Calculated properties

We ran DFT-r2SCAN on the (100) surface of Li2AuNiO4 (I-4m2) (4.3 Å film) (remark: doubtful) and found that its DOS near E_F (about ±0.2 eV) is 0.228 states/eV per atom.
We ran DFT-r2SCAN on t-hafnium oxide (remark: doubtful) and found that its hole conductivity effective mass (directional harmonic mean) is 1.181 m0.
When the (001) surface of Ta2NbGe6 (C222) (20.4 Å film) is calculated with DFT-PBE, the DOS near E_F (about ±0.2 eV) is 0.576 states/eV per atom.
When a 2D slab of Hf3TiSe8 (C2/m) (layer count 2) is calculated with PBE+D3(BJ) (remark: doubtful), the DOS near E_F (about ±0.2 eV) is 0.097 states/eV per atom.
When a (11-20) slab of BAlNP (R3m) (d_slab = 7.9 Å) is calculated with HSE06@PBE, the calculated direct band gap is 2.176 eV.
We ran DFT-r2SCAN on a Se(S) center in černýite (copper cadmium tin sulfide) (1/16 substitution) and found that its unit-cell edge length a is 5.600 Å, its cell parameter along the c axis is 10.91 Å, its mean distance between the dopant and its 4 nearest neighbours is 2.515 Å and its lattice volume change on a per-atom basis is 0.928 %.
We ran DFT-PBE on a (10-10) slab of molybdenum mononitride (MoN) (P63/mmc) (d_slab = 9.9 Å) and found that its DOS near E_F (about ±0.2 eV) is 0.502 states/eV per atom.
When a Zn(Pt) center in Ru3Pt (Pmm2) (with 25% zinc) is calculated with DFT-r2SCAN, the unit-cell edge length a is 2.733 Å, the unit-cell parameter b is 4.319 Å, the cell parameter along the c axis is 4.704 Å, the mean distance between the dopant and its 12 nearest neighbours is 2.697 Å and the lattice volume change on a per-atom basis is -0.666 %.
We ran DFT-r2SCAN on the (001) surface of C54 TiSi2 (Fddd) (10.6 Å film) and found that its DOS near E_F (about ±0.2 eV) is 0.521 states/eV per atom.
We ran DFT-r2SCAN on a sheet of BiSb3Se3Te3 (Cm) (1 layer) and found that its calculated E_gap is 1.13 eV.
When Al6P2As3Sb (Cm) is calculated with DFT-PBEsol, the ΔE_f is -0.39 eV atom⁻¹.
When a neutral Ir-on-As antisite in IrNiAs (P4/nmm) (24-atom cell) is calculated with DFT-PBEsol, the DOS near E_F (about ±0.4 eV) is 0.704 states/eV per atom.
We ran DFT-PBEsol on the (110) surface of CoAgAl2 (P4/mmm) (6.1 Å film) and found that its workfunction is 4.78 eV.
We ran DFT-PBEsol on Au substituting for Cu (next to 2 Co and 10 Cu) in CoCu3 (Cmcm) (16.7% Au) and found that its unit-cell edge length a is 7.477 Å, its unit-cell parameter b is 7.256 Å, its cell parameter along the c axis is 3.515 Å, its mean distance between the dopant and its 12 nearest neighbours is 2.613 Å and its lattice volume change on a per-atom basis is 7.151 %.
When In6Ga4P6Sb3As (Pm) is calculated with PET-MAD-S 1.6 (machine-learned potential), the bulk elastic modulus is 59 GPa.
When a Si(Sb) center (site 1 of 4) in Al3AsSb2 (P3m1) (1/12 substitution) is calculated with PBE0 (remark: doubtful: differences from other cells or methods may come from unequal k-meshes, smearings or other settings), the calculated max. energy gap near E_F is 0.919 eV.
We ran optB88-vdW on a sheet of NbMoS4 (Cm) (1 layer) and found that its DOS near E_F (about ±0.2 eV) is 0.471 states/eV per atom.
When hexagonal lanthanum chloride (P63/m) is calculated with DFT-HSE06, the calculated direct band gap is 5.759 eV. In the lab, it shows a band gap of 7.0 eV.
When a neutral Ge(Si) center (site 5 of 5) in SiGe (Imm2) (supercell of 30 atoms, under germanium-rich conditions) is calculated with DFT-PBE (remark: doubtful: it includes the strain energy of another functional's geometry), the formation enthalpy is 0.08 eV.
We ran rev-vdW-DF2 on a neutral Se(Te) center in W2Se3Te (P3m1) (supercell of 24 atoms) and found that its average outward breathing displacement of the defect's nearest neighbours is -0.033 Å and its largest displacement magnitude among host-lattice atoms is 0.033 Å.
When K4AgAuSb2 (C2/m) is calculated with DFT-PBE, the hole conductivity effective mass (directional harmonic mean) is 1.214 m0, the G_VRH is 8.48 GPa, the modulus of elasticity (Hill average) is 21.86 GPa, the highest zone-center phonon frequency of the computed cell is 179.0 cm⁻¹, the alloy formation enthalpy from the Cmcm parent compounds K2AuSb and K2AgSb is -0.979 meV per atom and the polycrystalline Poisson's ratio ν (Hill average) is 0.288.
When ZrSn2S6 (P-3m1) is calculated with PBE0, the calculated max. energy gap near E_F is 2.406 eV and the calculated E_LUMO − E_HOMO is 2.406 eV.
When BaSnF4 (P4/nmm) is calculated with PBE+D3(BJ), the unit-cell edge length a is 4.399 Å, the cell parameter along the c axis is 10.79 Å, the crystal density is 5.281 g/cm3, the average nearest-neighbor distance ⟨d_NN⟩ is 2.344 Å and the average layer spacing d_avg is 10.79 Å. Experimentally, it has a = 4.36, c = 11.409 Å (tetragonal, powder, precipitated and leached in water, crystallites about 7 by 21 nm, X-ray diffraction) and a density of 5.15 g/cm³ (tetragonal, X-ray density).
We ran DFT-PBE on a (100) thin film of indium bismuthide (InBi) (thickness of about 10 Å, with substitution of the outermost Bi by P) (remark: doubtful) and found that its DOS near E_F (about ±0.2 eV) is 0.287 states/eV per atom.